Calculated properties

compound; symmetry; system; expt.; theory; remark; result
tetragonal Al4 Rh5 Zr1; P4/mmm, tetragonal; -; -; DFT-HSE06; -; calculated bandgap energy 0.00 eV
rhombohedral S1 Sc4; R3̄m, rhombohedral; (101̄1) surface plane, 5.8 Å thick film; -; r2SCAN+rVV10; doubtful: the cells may differ in a second way, such as a distortion that only some of them made, so their differences needn't come from the stated change; workfunction 3.48 eV
Cs1 Na1 S2 Zn1; -; slab model of the (001) surface, thickness t ≈ 8 Å (ordered-cell indices); -; DFT-HSE06; -; electron affinity (EA) 1.94 eV
monoclinic Ag1 Co1 Cu1; C2/m, monoclinic; (100) surface plane, 11.9 Å thick film; -; DFT-PBEsol; -; surface formation energy 1.75 J/m2
rhombohedral Mg1 Ni4 O8; R3̄m, rhombohedral; selenium on the oxygen site (3-fold site), substituted fraction x = 1/16; -; SCAN; "not the ground state; doubtful: it includes the strain energy of another functional's geometry"; substitution energy 1.61 eV
Sr5InGe2; Fmmm; neutral Ge-on-In antisite, 32-atom cell; -; HSEsol; -; density of states within about 0.4 eV of the Fermi energy 0.557 states/eV per atom
alpha-nickel(II) molybdate; -; -; band gap = 2.35 eV (monoclinic alpha-NiMoO4, powder, UV-Vis absorption); DFT-PBEsol; -; "calculated widest gap in the density of states around EF 0.929 eV; calculated HOMO-LUMO gap 0.929 eV"
Ir1 Ni3 Se8; -; nanosheet; -; DFT-r2SCAN; -; density of states within about 0.4 eV of the Fermi energy 0.459 states/eV per atom